Computed values

Pd2ZrGa [Fm-3m] by revPBE+D3 => formation enthalpy -0.8 eV atom⁻¹
Ca4GdO(BO3)3 [Cm] by HSEsol => formation enthalpy -3.1 eV atom⁻¹
beta-FeSO4 by BEEF-vdW, with its ensemble's spread => formation enthalpy -1.2 eV atom⁻¹; vs measured: FeSO4 (orthorhombic): formation enthalpy = -928 kJ/mol, or -1.6 eV/atom
tetragonal ThOSe [No. 129] by r2SCANh => formation enthalpy -3.3 eV atom⁻¹
beta-FeB [Pnma] by vdW-DF2 => formation enthalpy -0.2 eV atom⁻¹; vs measured: formation enthalpy = -71.2 kJ/mol (powder, 298 K)
cubic perovskite TlMnCl3 [No. 221] by revPBE => formation enthalpy -1.1 eV atom⁻¹
Heusler LiPd2Ge by B3LYP => formation enthalpy -0.6 eV atom⁻¹
cubic cesium potassium manganese fluoride Cs2KMnF6 [No. 225] by r2SCAN+rVV10 => formation enthalpy -3.1 eV atom⁻¹
orthorhombic thorium sulfide Th2S3 [No. 62] by vdW-DF3-opt2 => formation enthalpy -2.1 eV atom⁻¹; vs measured: formation enthalpy = -1083.2 kJ/mol (orthorhombic, 298 K)
chalcopyrite ZnGeP2 by optB86b-vdW => formation enthalpy -0.2 eV atom⁻¹; vs measured: formation enthalpy = -96.7 kJ/mol
MnP-type IrSi [Pnma] by AM05 => formation enthalpy -0.7 eV atom⁻¹; vs measured: formation enthalpy = -134 kJ/mol, or -0.694 eV/atom (298 K)
cubic praseodymium boride PrB6 [No. 221] by DFT (PBEsol) => formation enthalpy -0.5 eV atom⁻¹
YFe3 [R-3m] by rVV10 => formation enthalpy -0.1 eV atom⁻¹
tetragonal Na3SbS4 [P-421c] by PBE0 => formation enthalpy -0.9 eV atom⁻¹
chalcopyrite CuInS2 by BEEF-vdW => formation enthalpy -0.5 eV atom⁻¹; vs measured: formation enthalpy = -221.7 kJ/mol
phenacite (Be2SiO4) by vdW-DF3-opt2 => formation enthalpy -3.0 eV atom⁻¹; vs measured: formation enthalpy = -2159 kJ/mol, or -3.1963 eV/atom (298 K)
rhombohedral sodium indium selenide NaInSe2 [No. 166] by optB88-vdW => formation enthalpy -0.8 eV atom⁻¹
beta-ThSi2 by revPBE => formation enthalpy -0.6 eV atom⁻¹; vs measured: formation enthalpy = -174.1 kJ/mol (hexagonal, 298 K)
wurtz-stannite Cu2ZnSiS4 by PBE+D3 => formation enthalpy -0.6 eV atom⁻¹
monoclinic potassium molybdenum oxide K3Mo10O30 [No. 12] by r2SCAN+D4 => formation enthalpy -2.2 eV atom⁻¹
B2 HoRh by hybrid DFT (HSE06) => formation enthalpy -1.1 eV atom⁻¹; vs measured: formation enthalpy = -174 kJ/mol (298 K, high temperature calorimetry)
XA-type Fe2CoSi by OFR2 => formation enthalpy -0.4 eV atom⁻¹
cubic thallium vanadium sulfide Tl3VS4 [No. 217] by optB86b-vdW => formation enthalpy -0.6 eV atom⁻¹
full-Heusler Pd2HfGa by DFT (r2SCAN) => formation enthalpy -0.7 eV atom⁻¹
rhombohedral sodium ytterbium sulfide NaYbS2 [No. 166] by HSEsol => formation enthalpy -1.9 eV atom⁻¹
orthorhombic titanium boride TiB [No. 62] by DFT (r2SCAN) => formation enthalpy -0.9 eV atom⁻¹; vs measured: formation enthalpy = -38.3 kcal/mol (298 K, high-temperature equilibrium)
chalcopyrite AgAlSe2 by DFT (PBEsol) => formation enthalpy -0.6 eV atom⁻¹
rutile-type ZnF2 by vdW-DF2 => formation enthalpy -2.5 eV atom⁻¹; vs measured: formation enthalpy = -764.4 kJ/mol (298 K, fluorine bomb calorimetry)
B2 TlCl by r2SCAN-L => formation enthalpy -1.2 eV atom⁻¹; vs measured: formation enthalpy = -204.1 kJ/mol (298 K)
monoclinic K3Ta2AsSe11 [No. 9] by PBE+D3 => formation enthalpy -0.7 eV atom⁻¹
orthorhombic potassium niobium oxide KNb3O8 [No. 63] by MS2 => formation enthalpy -2.7 eV atom⁻¹
tetragonal Na3WO4Cl [No. 129] by MS2 => formation enthalpy -2.1 eV atom⁻¹